Benchmark for Hg2Zn2O2(SO4)2·H2O (Pbcm)

Volume
- calculated, r²SCAN: 11.78 Å³/atom
- measured: 11.77 Å³/atom (diffraction)